HSE run on D019 SnFe3, biaxially strained by +1.2% in the (0001) plane finished: electronic DOS in a window of about ±0.2 eV centered on the Fermi energy = 0.306 states/eV per atom, spin polarisation in the vicinity of the Fermi level = -22.23 %, largest local spin magnetic moment μ_spin = 3.094 μB, E_strained − E_unstrained = 1.950 meV per atom, half-trace of the in-plane stress tensor (compression negative) = 1.831 GPa [experiment: unstrained SnFe3 (P63/mmc): ordered moment 2.2 μB (for Fe, saturation magnetisation)]